Computed values

Q: What does DFT-r2SCAN give for SiO2 (R-3, rhombohedral)?
A: The computed smallest valence-to-conduction band separation at the same k-point is 6.57 eV.
Measurements on SiO2 (P42/mnm) find an optical gap of 8.75 eV (single crystal, 290 K, optical absorption threshold).

Q: What does DFT-r2SCAN give for Zn3Al2Se6 (R3, rhombohedral)?
A: The elastic constant C15 is -0.2 GPa.

Q: What does r²SCAN + spin-orbit coupling give for n-type carriers in Cu(NH3)2Br (C2/c, monoclinic)?
A: The Seebeck coefficient α for a doping density of 1e+18/cm³ at 900 K is -550 μV K⁻¹, the Seebeck coefficient α for a doping density of 1e+19/cm³ at 900 K is -353 μV K⁻¹ and the Seebeck coefficient α for a doping density of 1e+20/cm³ at 900 K is -169 μV K⁻¹.

Q: What does r²SCAN+rVV10 give for BaZnCl4 (Pnna, orthorhombic) (300 K)?
A: The third-order anharmonic force in classically sampled thermal configurations as a percent of the harmonic force is 25, the percent 4-phonon contribution to τ⁻¹ of heat-carrying phonons is 26 and the off-diagonal contribution to lattice thermal conductivity in percent is 32.